At the GGA-PBE level, the (100) surface plane of Pb₄S₃Te (space group C2/m) (slab thickness = 14.2 Å) shows a conduction band minimum below the vacuum level of 4.08 eV.
At the GGA-PBEsol level, the (112̄0) surface plane of GaInSb₂ (space group P3m1) (slab thickness = 4.5 Å) shows an avg. NN distance rNN of 2.649 Å, a film thickness measured between the outermost atomic centers of 3.028 Å and a smallest interatomic separation of 2.604 Å.
At the GGA-PBEsol level, Cu_Co (next to 6 Co, 1 Ge and 6 Si) in Co₄GeSi₃ (space group R3) (substitution level 1/16) shows a cell parameter a of 6.267 Å, a unit cell dimension c of 7.754 Å, a mean dopant-site bond length (CN = 13) of 2.567 Å and a volume change per atom of 0.905 %.
At the GGA-PBEsol level, Heusler InCo₂Fe (space group Fm3̄m) shows a cell volume per atom of 12.8 Å³/atom. Experiment gives it a volume of 11.67 Å³/atom (diffraction).
According to GGA-PBEsol, Si2GeO6 (space group C222) has an average distance between Ge and its 4 nearest neighbours of 1.733 Å.
At the r2SCAN+rVV10 level, the (001) surface plane of stishovite (SiO₂) (space group P4₂/mnm) (slab thickness = 9.4 Å) shows an ionization potential of 7.04 eV. In experiments on SiO2 (amorphous), the ionisation energy is 9.4 eV.
At the PBE+D3 level, a sheet of BiSbTe3 (space group Cm) (2 layers) shows a calculated VBM–CBM gap of 0.46 eV.
At the PBE+D3(BJ) level, the (10-10) surface of wurtzite AlN (space group P63mc) (8.1 Å film) shows an ionization potential of 5.57 eV. Experimentally, AlN (P63mc) has an ionisation energy of 9.5 eV (air-exposed epitaxial film, unchanged after sputter and anneal, synchrotron ARUPS).